{"compound": "NaAlSe2O8", "space_group": "C2/m", "method": "HSE06 hybrid DFT", "calculated electronic band gap [eV]": 5.34}
{"compound": "RuTlO4", "space_group": "P21/c", "method": "r2SCAN meta-GGA", "average volume per atom [Å^3/atom]": 12.3}
{"compound": "Al3GaCu2P2Se4(010)", "space_group": "C2", "method": "r2SCAN+rVV10", "remark": "may be polar", "surface formation energy [J m-2]": 1.40}
{"compound": "Be2FeSi", "space_group": "Fm-3m", "method": "r2SCAN meta-GGA", "average volume per atom [Å^3/atom]": 9.6}
{"compound": "NiBSb2", "space_group": "P-4m2", "method": "r2SCAN+rVV10", "energy relative to competing phases [meV per atom]": 90, "DOS at the Fermi level [per eV per atom]": 0.50}
{"compound": "Be4CuO5", "space_group": "Ama2", "method": "r2SCAN+U", "maximum atomic magnetic moment μ_max [μB]": 0.64, "saturation magnetization [T]": 0.00, "energy gain of the FM state over the most stable alternative spin configuration [meV per magnetic atom]": -27}
{"compound": "β-HgS", "space_group": "F-43m", "method": "r2SCAN+rVV10", "bulk modulus K [GPa]": 62, "experiment": "HgS (P3221): bulk modulus = 19.4 GPa (powder, high-pressure X-ray diffraction to 20 GPa)"}
{"compound": "Ca2Si3S", "space_group": "P-3m1", "method": "r2SCAN meta-GGA", "magnetic moment per atom [μB/atom]": 0.00}
{"compound": "FeKH4P4O14", "space_group": "P-1", "method": "r2SCAN+U+rVV10", "bulk modulus K [GPa]": 41}
{"compound": "AuHfTiO5", "space_group": "Cmmm", "method": "r2SCAN+U", "average volume per atom [Å^3/atom]": 12.9}
{"compound": "HfAsSe(001)", "space_group": "Immm", "method": "r2SCAN+D4", "E_vac − E_F [eV]": 4.94}
{"compound": "Ni2BaO2", "space_group": "I41/amd", "method": "r2SCAN meta-GGA", "formation enthalpy [eV per atom]": -1.39}
{"compound": "Zn2Tc3W7Hf4", "space_group": "P4/mmm", "method": "r2SCAN meta-GGA", "modulus of rigidity [GPa]": 100, "Young's modulus [GPa]": 258}
{"compound": "Rh3WAs5", "space_group": "P-6m2", "method": "r2SCAN+rVV10", "magnetic moment per atom [μB/atom]": 0.00}
{"compound": "Zn5Fe7Ti6", "space_group": "R-3m", "system": "nonmagnetic calculation", "method": "r2SCAN meta-GGA", "average volume per atom [Å^3/atom]": 13.0}
{"compound": "Al2CaF8", "space_group": "P21/m", "method": "GGA-PBEsol", "formation enthalpy [eV per atom]": -3.63}